{"formula": "HfSSe", "sg": "P3m1", "case": "sheet, 2 layers", "xc": "HSE06@PBE", "remark": "doubtful", "ionization energy [eV]": 6.11}
{"formula": "LiCuClBr", "sg": "P3m1", "xc": "WC", "theoretical E_gap [eV]": 0.99}
{"formula": "MgCdZn3S5", "sg": "R3m", "case": "(11-20) surface plane, 7.8 Å thick", "xc": "PBEsol", "EA [eV]": 3.74}
{"formula": "CoPd", "sg": "P-6m2", "xc": "PBE+rVV10L", "density of electronic states g(E) within roughly 0.2 eV on either side of the Fermi level [states/eV per atom]": 1.023, "Fermi-surface average of vF [10⁵ m/s]": 3.332, "spin polarization P close to the Fermi level [%]": -74.16, "largest local spin magnetic moment μ_spin [μB]": 1.936, "experiment": "Co0.5Pd0.5 (alloy, Fm-3m): ordered moment = 1.97 μB (for Co, magnetic diffuse neutron scattering)"}
{"formula": "MgGeO3", "sg": "C2/m", "case": "(100) surface plane, 6.2 Å thick", "xc": "r²SCAN", "ionization energy [eV]": 8.28}
{"formula": "rock-salt InN", "sg": "Fm-3m", "xc": "LDA", "density of electronic states g(E) within roughly 0.4 eV on either side of the Fermi level [states/eV per atom]": 0.035}
{"formula": "CuPt-ordered InAs0.5Sb0.5", "sg": "R3m", "case": "substitutional tin on the antimony site, on 1 of 7 sublattice sites", "xc": "r²SCAN", "unit-cell edge length a [angstrom]": 4.462, "unit-cell parameter c [angstrom]": 22.16, "average bond length at the dopant site (4 nearest neighbors) [angstrom]": 2.766, "per-atom volume change ΔV/V0 [%]": -0.050}
{"formula": "NbC", "sg": "P63/mmc", "xc": "PBE", "density of electronic states g(E) within roughly 0.4 eV on either side of the Fermi level [states/eV per atom]": 0.484}